SnIn (P63/mmc, no. 194) / MACE-MPA-0 (machine-learned potential) / cell volume per atom 29.7 Å³ per atom
Sn8Ge7C (F-43m) / PBEsol / cell volume per atom 26.7 Å³ per atom
ordered ZrS0.25Se0.25Te1.5 (Pm, no. 6) / rev-vdW-DF2 (remark: doubtful) / average DOS within approximately ±0.4 eV of the Fermi level 0.492 states/eV per atom
BiPb2ScO6 (Amm2, no. 38) / HSE06 / theoretical direct gap E_g,dir 0.618 eV
TiSiC2 (P3m1), +3% biaxial strain in the (0001) plane, other dimensions held / PBEsol (remark: doubtful) / harmonic mean of the directional hole effective masses 0.667 mₑ
Ga2TeSe (P3m1), P3m1 order with 17% unlike pairs / HSE06@PBE / theoretical band-gap energy 0.68 eV; vs experimental value: GaTe0.5Se0.5 (alloy, monoclinic, C2/m): band gap = 1.8 eV (nanostructure, photoluminescence)
BiKO2 (P4mm, no. 99) / PBE+D3(BJ) / theoretical density 6.617 g cm⁻³ / mean nearest-neighbour distance 2.333 angstrom / a 4.260 angstrom / ⟨d⟩ from the K site to its 4 NNs 2.643 angstrom
WTaGeSi3 (Amm2, no. 38) / PBE / formation energy per atom -0.26 eV per atom
AlLaK2Te4 (C2/m, no. 12) / MACE-MPA-0+D3(BJ) (machine-learned potential) / formation energy per atom -1.02 eV per atom
ordered MoS0.5SeTe0.5 (P3m1, no. 156) / LDA / cell volume per atom 19.8 Å³ per atom
InTe, sheet / PBEsol / theoretical direct gap E_g,dir 1.337 eV
ZrTiSe4 (I-4m2) / PET-MAD-S 1.6 (machine-learned potential) / cell volume per atom 24.3 Å³ per atom; vs experimental value: ZrTiSe4 (P2/m): volume = 23.13 Å³/atom (diffraction)
Al3SbAs2 (P3m1), -3% biaxial strain in the (0001) plane / PBEsol+D3 (remark: doubtful: the gap is so narrow that the bands may be inverted) / harmonic mean of the directional hole effective masses 0.243 mₑ
GeSe, atomically thin sheet, biaxial in-plane strain ε = -3% / PET-OMat-S (machine-learned potential) (remark: doubtful: it relaxed to a cell whose proportions differ from the given one's by over 8%) / frequency of the lowest Γ-point optical mode (negative values denote imaginary frequencies) 70.56 cm^-1
ordered PbHf0.5Zr0.5O3 (P4/mmm, no. 123) / HSE06@PBE / theoretical direct gap E_g,dir 3.518 eV
ordered ZnS0.5Se0.5 (P-4m2, no. 115) / PET-MAD-S 1.6 (machine-learned potential) / cell volume per atom 21.1 Å³ per atom